Calculated properties

Formula & Symmetry & System & measured & Theory & Remark & Result \\
\hline
C4H12F2CuN20 & P4nc, tetragonal & - & - & SevenNet-l3i5+D3(BJ) (machine-learned potential) & without LO-TO splitting & top zone-centre optical mode 3434 cm⁻¹ \\
BiInS3 & R3m, rhombohedral & - & BiInS3 (Pnma): band gap 1.3 eV (film, 500 nm, optical absorption) & r2SCAN+D4 & - & calculated E_gap 1.5 eV \\
ordered GaSe0.5S0.5 & Cm, monoclinic & - & - & r2SCAN+D3(BJ) & - & electron effective mass 0.32 m_e \\
Al4P2AsSb & P3m1, trigonal & - & - & r2SCAN meta-GGA & - & hole effective mass (harmonic mean over directions) 0.291 m_e; polycrystalline shear modulus in the Voigt-Reuss-Hill approximation 42.68 GPa; aggregate Young's modulus Y (VRH) 107.7 GPa; elastic stiffness c11 137.6 GPa; elastic stiffness c12 48.98 GPa \\
HfV2SnS8 & P2/m, monoclinic & ferromagnetic & - & rev-vdW-DF2 & - & net magnetization 0.2 μB per atom \\
Au4In3Sb & Pmmm & - & - & r2SCAN meta-GGA & - & density 11.35 g/cm3; avg. NN distance rNN 2.836 Å \\
C14H18Ag2Cl4N2 & C2/m, monoclinic & (001) biaxial strain, ε = +3% & - & MACE-MPA-0+D3(BJ) (machine-learned potential) & - & energy difference ΔE with respect to the unstrained lattice 1.963 meV atom⁻¹; average in-plane stress (tensile positive) 0.836 GPa \\
Mn4PtPd2Ni3 & P4mm, tetragonal & - & - & GGA-PBEsol & - & lowest zone-centre optic mode frequency (negative when imaginary) 60.54 cm⁻¹ \\
Mg6TiO8 & Fm-3m, cubic & - & - & GGA-PBEsol & - & atomic volume 10 Å³ per atom \\
Sn2ZnCdTe4 & P3m1 & -1% biaxial strain in the (0001) plane & - & r2SCAN+rVV10 & - & energy difference ΔE with respect to the unstrained lattice 1.523 meV atom⁻¹; average in-plane stress (tensile positive) -0.638 GPa \\
InAl4As4Sb & I-4m2, tetragonal & fixed GaAl4As4Sb cell & - & r2SCAN meta-GGA & - & elastic stiffness c13 64.34 GPa; elastic stiffness c33 113.1 GPa; elastic stiffness c44 50.19 GPa; VRH Poisson's ratio 0.296; longitudinal acoustic velocity (polycrystalline average) 5.468 km/s; aggregate shear-wave velocity VS 2.946 km/s \\
Tl2PbBr4 & C2/m, monoclinic & - & - & r2SCAN meta-GGA & - & atomic volume 36 Å³ per atom \\